formula & symmetry & case & method & remark & result & observed \\
\hline
Bi2O3 & Pbcn & (010) surface, 7.8 Å film & HSE & - & calculated direct gap E$_g$,dir 3.778 eV & bulk Bi2O3 (β, tetragonal, P-421c): band gap = 2.58 eV \\
BiBrSe & P3m1 & 2D sheet, 1-layer slab & HSE06+D3 & - & calculated direct gap E$_g$,dir 2.619 eV; hole conductivity effective mass (directional harmonic mean) 0.869 mₑ & BiBrSe (Pnma): smallest direct gap = 1.54 eV (film, room-temperature photoluminescence peak) \\
Hg4Zn3Te7 & Cm & neutral Te vacancy (site 2 of 7), 42-atom cell, from the pure elements & vdW-DF-C09 & doubtful: it includes the strain energy of another functional's geometry & defect formation energy 2.5 eV & - \\
LaPd$_3$S$_4$ (lanthanum palladium sulfide) & Pm$\bar{3}$n & neutral lanthanum vacancy defect (VLa), 32-atom supercell, elemental reference states & GGA-PBEsol & - & defect formation energy 6.4 eV & - \\
intermetallic WPtAu & P4/nmm & - & PET-OMat-S (machine-learned potential) & - & cell volume per atom 16 Å3/atom & - \\
intermetallic ZrNi$_4$In & F$\bar{4}$3m & gold substituting for nickel (AuNi), substituted fraction x = 1/16 & r²SCAN & - & N(E) within ~0.4 eV of E$_F$ 0.800 states/eV per atom & - \\
Ni2CuAl3 & P4/mmm & (110) surface, 6.1 Å film & LDA & doubtful: it includes the strain energy of another functional's geometry & specific surface energy 1.8 J/m^2 & - \\
Ag$_2$SbSeTe$_2$ & Cmc2$_1$ & - & GGA-PBEsol & - & cell volume per atom 29 Å3/atom & - \\
Mn2AlO6 & P-31m & (10-10) surface, 4.1 Å film & GGA-PBEsol & doubtful & WF 5.7 eV & - \\
α-AlC$_2$Ti$_3$ & - & nickel substituting for aluminum (NiAl), substituted fraction x = 1/8 & r²SCAN & - & energy of substitution 1.6 eV & - \\
Au2BrI & - & S substituting for I in a sheet, 1 in 9 & r²SCAN & doubtful & electron affinity 5.0 eV & - \\
intermetallic RhPt$_2$Zn & Cmmm & neutral zinc vacancy defect (VZn), 32-atom supercell, elemental reference states & r2SCAN+SOC & doubtful: it includes the strain energy of another functional's geometry & defect formation energy 1.8 eV & - \\